Computed values

Q: What does r2SCAN give for AsC₃Hf₄ [P6₃/mmc]?
A: The average volume per atom is 14 Å^3/atom.

Q: What does r2SCAN+rVV10 give for AlHf₄P [I422]?
A: The shear modulus is 97 GPa and the elastic modulus (E) is 236 GPa.

Q: What does r2SCAN give for a neutral Ge vacancy in Mg2Ge3O8 [C2/m]?
A: The vacancy-induced Δμ_tot is 0.00 Bohr magnetons.

Task: estimate the r2SCAN+rVV10 result for MoSi2-type Ti2Zn [I4/mmm].
Answer: relative area of the {001} form in the equilibrium morphology 12 %

Task: estimate the r2SCAN+rVV10 result for GaS₂ [C2/m].
Answer: bulk modulus 43 GPa

Q: What does r2SCAN+rVV10 give for GdYPt [Pnma]?
A: The calculated density is 9.76 g/cc, the energy relative to competing phases is 2 meV per atom, the cohesive energy Ec is 5.86 eV atom⁻¹ and the Fermi-level density of states is 0.72 per eV per atom.

Q: What does r2SCAN give for HgIn₃Zr₂ [Cmmm]?
A: The average volume per atom is 22 Å^3/atom.

Task: estimate the HSEsol result for Ag₈Al₇HfTe₁₆ [I-4].
Answer: largest atom-resolved magnetic moment 0.47 Bohr magnetons and μ0M 0.01 T

Q: What does r2SCAN give for LiNi₂P₂ [I4/mmm]?
A: The average volume per atom is 13 Å^3/atom.
Measurements on it find a volume of 13.04 Å³/atom (diffraction).

Q: What does r2SCAN give for AlC₂Zr₄ [Cmcm]?
A: The calculated density is 5.89 g/cc, the energy relative to competing phases is 62 meV per atom, the cohesive energy Ec is 6.67 eV atom⁻¹ and the Fermi-level density of states is 0.45 per eV per atom.

Q: What does r2SCAN give for epsilon-FeSi-type nickel monosilicide?
A: The calculated density is 6.48 g/cc, the energy relative to competing phases is 108 meV per atom, the cohesive energy Ec is 5.03 eV atom⁻¹ and the Fermi-level density of states is 0.30 per eV per atom.
Measurements on NiSi (Pnma) find a density of 5.927 g/cm³ (X-ray).

Task: estimate the r2SCAN result for CaCu₃Ni₂ [Cmmm].
Answer: mean formation energy of a set of vacancies 1.40 eV

Task: estimate the PBE0 result for barium zinc niobate (Ba₃ZnNb₂O₉) [P-3m1].
Answer: average volume per atom 14 Å^3/atom

Q: What does r2SCAN give for the (010) surface of Sc6Rh2Al [Immm]?
A: The surface energy σ is 1.3 J/m2.

Q: What does r2SCAN give for a (001)-oriented surface of O₅Y₂Zr [Pnma]?
A: The semi-local DFT electron affinity (EA) is 2.89 eV and the semilocal ionization energy is 6.59 eV.

Task: estimate the r2SCAN+U+rVV10 result for Li5Ni2CoMn2O10 [P1].
Answer: calculated density 4.76 g/cc and energy relative to competing phases 20 meV per atom

Task: estimate the r2SCAN result for Y3Pd2In3 [Cmcm].
Answer: average volume per atom 24 Å^3/atom

Q: What does r2SCAN give for a neutral Ni vacancy in Ni3Si [Pm-3m] (Ni-rich)?
A: The E_form is 1.6 eV.

Task: estimate the HSE06 result for Ga₅HfLa₃O₁₄ [P321].
Answer: calculated bandgap 5.6 eV

Q: What does r2SCAN give for Ga₄Rh₂Sc₅ [Pbam]?
A: The shear modulus is 47 GPa and the elastic modulus (E) is 122 GPa.

Q: What does r2SCAN+rVV10 give for a (100)-oriented surface of N₄ScTi₃ [Pm-3m]?
A: The surface energy σ is 1.7 J/m2.

Q: What does r2SCAN give for MgOs₄Ta₃ [I4/mmm]?
A: The shear modulus is 141 GPa and the elastic modulus (E) is 361 GPa.

Q: What does r2SCAN give for a (001)-oriented surface of CuN₂Ti₄ [Cmcm]?
A: The surface energy σ is 2.4 J/m2.

Q: What does HSE06 with spin-orbit coupling give for arsenic monosulfide (AsS) [Pbcn]?
A: The calculated bandgap is 1.2 eV.
Experiment gives AsS (P21/c) a band gap of 2.4 eV (single crystal, photoconductivity threshold).

Task: estimate the r2SCAN+U+rVV10 result for a (221)-oriented surface of La₃O₆V [Cmc2₁].
Answer: surface energy σ 1.0 J/m2

Task: estimate the r2SCAN result for a (110)-oriented surface of NaRbTe₅ [Cm].
Answer: surface energy σ 0.1 J/m2

Task: estimate the RPBE result for the (010) surface of LaYO2(O2) [Cm].
Answer: RPBE adsorption energy of H -1.12 eV

Q: What does r2SCAN+U ΔSCF, scaled to measurement give for strontium hafnate (SrHfO₃) [R-3]?
A: The estimated energy of the first Ce³⁺ 4f–5d absorption band is 3.62 eV.

Q: What does r2SCAN give for Sr11Cd6Sb12 [C2/m]?
A: The formation energy from the elements is -1.0 eV atom⁻¹.

Task: estimate the DD-RSH-CAM with spin-orbit coupling result for CsCu₃S₂ [C2/m].
Answer: calculated lowest direct band-to-band transition energy minus band gap in DD-RSH-CAM 0.01 eV

Q: What does r2SCAN+rVV10 give for PtSbYb [F-43m]?
A: The calculated density is 11.65 g/cc, the energy relative to competing phases is 21 meV per atom and the cohesive energy Ec is 4.86 eV atom⁻¹.

Q: What does r2SCAN+rVV10 give for Cd₄CuSe₅ [I-4m2] (remark: the magnetic order is undecided)?
A: The largest atom-resolved magnetic moment is 0.31 Bohr magnetons, the μ0M is 0.00 T, the Fermi-level spin polarization magnitude is 0.00 % and the min(E_non-FM) − EFM is -1 meV per magnetic atom.